- monoclinic LaTaO4 (lanthanum tantalate) (No. 13): PBE0@PBE computed E_g 6.5 eV
- tetragonal K2HgO2 (No. 139), (1 1 0) surface plane, 8.3 Å film: HSE06@PBE computed E_g 3.8 eV
- triclinic In3Al3P5As (No. 1): HSE06@PBE computed E_g 2.0 eV
- rhombohedral ordered InSe0.25S0.75 (No. 160): PBE0 computed E_g 1.9 eV
- orthorhombic ordered Mg0.5Zn0.5O (No. 26), (0 1 0) surface plane, 11.2 Å film: revPBE+D3(BJ) computed E_g 1.8 eV [lab value: Mg0.5Zn0.5O (alloy): band gap 4.5 eV (film)]
- GaAl2 (C2/c), (001) surface, 11.5 Å film: PBE+D4 computed E_g 0.0 eV
- rhombohedral ScGaO3 (No. 161): HSE06 computed E_g 5.7 eV
- ferroelectric LN: r2SCAN computed E_g 4.0 eV [lab value: optical gap 3.94 eV (ferroelectric, congruent, UV-VIS absorption)]
- CaBAs (C2/m), (010) surface, 3.6 Å film: PBEsol computed E_g 0.0 eV
- CaHfTe3 (Pnma): r2SCAN computed E_g 0.5 eV
- trigonal SnSi5C6 (No. 157), (10-10) surface plane, 14.3 Å film: HSE06 computed E_g 2.6 eV
- rhombohedral NaHFCl (No. 160), (11-20) surface plane, 8.1 Å film: PBE0@PBE computed E_g 7.1 eV
- cubic NiSi2 (nickel disilicide) (No. 225), (1 1 0) surface plane, 11.4 Å film: PBEsol computed E_g 0.0 eV
- monoclinic Ge4S2TeSe (No. 7): HSE06 computed E_g 1.0 eV
- monoclinic ordered In0.75Ga0.25P (No. 8), (0 1 0) surface plane, 10.2 Å film: r2SCAN+rVV10 computed E_g 1.3 eV [lab value: In0.75Ga0.25P (P63mc): band gap 1.6 eV (nanostructure, 10 K, photoluminescence assigned to band-to-band emission)]
- Ti2Co3Ga (P63/mmc): PBE computed E_g 0.0 eV